Simulation summary

Task: estimate the optB88-vdW result for trigonal Mg3SSeTe (P3m1).
Answer: calculated band gap 1.59 eV

Task: estimate the PBEsol0 result for Ge_Ga in monoclinic ordered Al1.5Ga0.5O3 (Cm) (1-in-4 replacement).
Answer: calculated widest gap near the Fermi level 3.246 eV, calculated gap between filled and empty levels 1.716 eV, net spin moment of the cell 1 μB and largest spin moment on one atom 0.214 μB
In the lab, Al1.5Ga0.5O3 (alloy, R-3c) shows a band gap of 7.88 eV (film, XPS energy-loss onset).

Q: What does PET-OMat-S (machine-learned potential) give for a neutral Li vacancy in LiCu3 (I4/mmm) (32-atom cell, Li-rich)?
A: The formation energy is 1.32 eV.

Task: estimate the PBE result for W_Zr (site 2 of 2) in monoclinic ordered Hf0.25Zr0.5Ti0.25N (P2/m) (1-in-8 replacement) (remark: doubtful: it includes the strain energy of another functional's geometry).
Answer: substitution energy 3.47 eV

Q: What does PET-MAD-S 1.6 (machine-learned potential) give for hexagonal Hf3Sb (P63/mmc)?
A: The volume is 21.3 Å³ per atom.

Task: estimate the revPBE result for neutral Mg_Ge in rhombohedral ordered MgGe0.5Si0.5O3 (R3) (supercell of 40 atoms).
Answer: net spin moment of the cell 2 μB and largest spin moment on one atom 0.178 μB

Q: What does rigid-ion Morse (force field) give for MgSiO3 (C2/m)?
A: The volume is 9.5 Å³ per atom.
When MgSiO3 (Pbca) is measured, the volume is 10.39 Å³/atom (diffraction).

Q: What does PBEsol give for trigonal Ti4Al2CN (P-3m1)?
A: The lattice constant a is 3.004 Å, the lattice constant c is 13.55 Å, the density is 4.256 g/cm³, the mean distance to the nearest neighbour is 2.263 Å and the shortest distance between two atoms is 2.069 Å.
In the lab, Ti2AlC0.5N0.5 (alloy, hexagonal, P63/mmc) shows a density of 4.2 g/cm³ (polycrystal, experimental density).

Task: estimate the PBE result for monoclinic ScTaO4 (C2/m).
Answer: calculated smallest direct gap 4.147 eV

Q: What does r2SCAN give for neutral Si_Ni (next to 2 Co, 4 Ge, 2 Ni and 2 Si) in monoclinic CoNi3SiGe3 (Pm) (supercell of 32 atoms)?
A: The density of states within about 0.4 eV of the Fermi level is 0.347 states/eV per atom.

Q: What does LDA give for orthorhombic FeNiB2 (Pmn21) (remark: doubtful: it includes the strain energy of another functional's geometry)?
A: The formation energy is -0.38 eV per atom.

Q: What does LDA give for As_Te in a sheet of TiSTe (1-in-12 replacement) (remark: doubtful)?
A: The work function is 5.32 eV.